Computed values

compound	symmetry	case	expt.	method	remark	result
TiVO$_4$	P2$_1$/m, monoclinic	uniaxially strained by -1% along [010]	-	DFT (PBEsol)	-	longest distance from O to its first shell of neighbours 1.987 Å; mean transverse strain 0.177 %
Au$_2$Cu$_2$BiSb	I4mm, tetragonal	-	-	DFT (PBEsol)	-	energy of formation 0.0 eV per atom
CdTe (cadmium telluride)	-	-	volume 34.01 Å³/atom (diffraction)	DFT (PBEsol)	-	volume 34 Å³ per atom
ZnGa$_2$S$_4$ (zinc thiogallate)	P1, triclinic	-	-	DFT (PBEsol)	doubtful	mean distance to the nearest neighbour 2.287 Å
wurtzite gallium(III) phosphide	P6$_3$mc, hexagonal	-	-	DFT-LDA	-	lowest optical phonon at the zone centre (negative if imaginary) 76.00 cm⁻¹
Ba$_3$Al$_2$Si$_2$	Immm, orthorhombic	+1% biaxial strain parallel to (001), zero out-of-plane strain	-	DFT (PBEsol)	-	density of states within about 0.2 eV of the Fermi level 0.506 states/eV per atom; energy relative to the unstrained cell 1.545 meV/atom; mean in-plane stress, positive in tension 0.877 GPa
GeSi$_7$	R3m, rhombohedral	(0001) in-plane biaxial strain of -0.75%	-	DFT (PBEsol)	-	strain normal to the (0001) plane 0.344 %
Li$_2$Pt$_7$Pd$_7$	Cm, monoclinic	(010) in-plane biaxial strain of -1.6%	-	AM05	-	density of states within about 0.4 eV of the Fermi level 1.066 states/eV per atom
Ta	Im-3m	-	bulk modulus 200 GPa (298 K, isothermal)	DFT (PBE)	-	bulk modulus 196 GPa
antiperovskite Mn$_3$AlN	-	-	-	DFT (PBE)	-	net moment 0.6 μB per atom
Nd$_2$Fe$_{12}$P$_7$	P-6, hexagonal	-	-	DFT (PBE)	-	energy of formation -0.7 eV per atom
HfTi$_3$O$_8$	C2/m, monoclinic	(100) in-plane biaxial strain of +2%	-	DFT (PBE)	-	theoretical band gap 2.0 eV
Au2O3	Fdd2	-	volume 12.95 Å³/atom (diffraction)	DFT (PBEsol)	-	volume 13 Å³ per atom
GeSi$_5$	P3m1, trigonal	-	-	HSE06@PBE	-	theoretical band gap 1.1 eV
SbGa$_3$P$_4$	R3m, rhombohedral	-	-	GFN1-xTB (tight binding)	without LO-TO splitting	top optical phonon 341 cm⁻¹
PdCrO2	C2/m	-	PdCrO2 (R-3m): ordered moment 2.2 μB (for Cr, at 2 K, by neutron diffraction, on a single crystal)	r2SCAN meta-GGA	-	density of states within about 0.4 eV of the Fermi level 0.150 states/eV per atom; largest spin moment on one atom 2.248 μB
Ta2CrC3	Immm	-	-	SevenNet-0 (machine-learned potential)	-	energy of formation -0.3 eV per atom
Sc$_4$In$_3$N$_7$	C2/m, monoclinic	-	-	optB88-vdW	doubtful: it includes the strain energy of another functional's geometry	energy of formation -1.4 eV per atom
ScInN$_2$	R-3m, rhombohedral	uniaxially strained by +1.6% along [0001]	-	DFT (PBEsol)	-	mean electron mass 0.67 electron masses
pyrite-type platinum diphosphide	Pa-3, cubic	-	-	PET-MAD-S 1.6 (machine-learned potential)	without LO-TO splitting	top optical phonon 459 cm⁻¹
Li$_3$TaNb$_2$O$_9$	Cm, monoclinic	-	-	MACE-MPA-0+D3(BJ) (machine-learned potential)	-	volume 13 Å³ per atom
Pb2CoZnS4	P4/mmm	-	-	DFT (PBEsol)	-	energy of formation -0.2 eV per atom
RbCdSb	P4/nmm, tetragonal	-	-	vdW-DF-cx	-	shear modulus (Hill average) 13.35 GPa; Young's modulus (Hill average) 34.03 GPa; elastic constant C11 51.79 GPa; elastic constant C12 14.23 GPa; elastic constant C13 15.50 GPa; elastic constant C33 35.13 GPa
MoRu$_9$	P-6m2, hexagonal	-	-	r2SCAN meta-GGA	-	density of states within about 0.2 eV of the Fermi level 0.823 states/eV per atom
MoC (molybdenum monocarbide)	P3m1, trigonal	(0001) in-plane biaxial strain of -1.5%	unstrained MoC (phase not stated): density 8.5 g/cm³ (pycnometry)	DFT-LDA	-	lattice constant a 3.453 Å; lattice constant c 21.86 Å; density 7.945 g/cm³; mean distance to the nearest neighbour 1.998 Å; shortest distance from C to its first shell of neighbours 1.993 Å; longest distance from C to its first shell of neighbours 2.215 Å
InGaPAs	Pmm2, orthorhombic	+1% biaxial strain parallel to (100), zero out-of-plane strain	-	PBE+D3(BJ)	-	energy relative to the unstrained cell 2.477 meV/atom; mean in-plane stress, positive in tension 1.582 GPa
Na2V3Cl8	R-3m	-	-	DFT-LDA	not the ground state; doubtful: it includes the strain energy of another functional's geometry	energy of formation -1.4 eV per atom
cubic RbPbI3	Pm-3m	-	-	DFT-LDA	-	hole mass (harmonic mean over directions) 0.082 m_e; shear modulus (Hill average) 7.65 GPa; Young's modulus (Hill average) 20.35 GPa; elastic constant C11 50.51 GPa; elastic constant C12 4.79 GPa
Hg$_2$AsF	R-3m, rhombohedral	at 10 gigapascals	-	DFT-LDA	-	volume 16 Å³ per atom
Ga$_2$AlB$_3$N$_6$	P3m1, trigonal	-	-	DFT (PBE)	-	theoretical band gap 0.0 eV
HfTaS2Se2	P3m1	-	-	PBE+rVV10L	-	density of states within about 0.2 eV of the Fermi level 0.378 states/eV per atom
Ga3AsSb2	Imm2	-	-	DFT (PBE)	-	lattice constant a 4.294 Å; lattice constant b 12.86 Å; lattice constant c 6.051 Å; density 5.242 g/cm³; mean distance to the nearest neighbour 2.564 Å; shortest distance from Ga to its first shell of neighbours 2.497 Å